Calculated properties

Compound, Symmetry, System, lab value, Method, Remark, Result
SrCaTi2O6, "I-42m, No. 121", -, -, GGA-PBE, doubtful: it includes the strain energy of another functional's geometry, energy of formation -3.10 eV per atom
ScPb2BiS6, "Fm-3m, No. 225", -, -, GGA-PBEsol, -, volume 24.9 Å³ per atom
Mo2Ir2NiSi4, "P3m1, No. 156", -, -, GGA-PBEsol, -, volume 15.2 Å³ per atom
4H-carborundum, -, -2.4% (0001) biaxial strain, "unstrained SiC (4H, P63mc): static permittivity 9.7 (300 K)", GGA-PBEsol, -, static permittivity 10.4
TaWMo2Se8, "Pmm2, No. 25", -1.2% (010) biaxial strain, -, PBE+D3(BJ), -, lattice constant a 3.278 Å; lattice constant b 12.69 Å; lattice constant c 5.684 Å; density 8.348 g/cm³; mean distance to the nearest neighbour 2.535 Å; shortest distance from W to its first shell of neighbours 2.530 Å
GeSb2Se4, -, sheet, -, PBE0@PBE, -, calculated band gap 0.96 eV
Heusler FeCo2In, Fm-3m, at 3 GPa, FeCo2In (Fm-3m) at ambient pressure: a = 5.716 Å (diffraction), GGA-PBEsol, -, lattice constant a 5.852 Å; density 9.562 g/cm³; mean distance to the nearest neighbour 2.534 Å; shortest distance from In to its first shell of neighbours 2.534 Å; longest distance from In to its first shell of neighbours 2.534 Å; change in volume -1.545 %
B2NP, "C2/m, No. 12", -, -, rev-vdW-DF2, -, lattice constant a 14.40 Å; lattice constant b 2.832 Å; lattice constant c 5.047 Å; density 2.268 g/cm³; mean distance to the nearest neighbour 1.562 Å; β of the conventional cell 108.5 °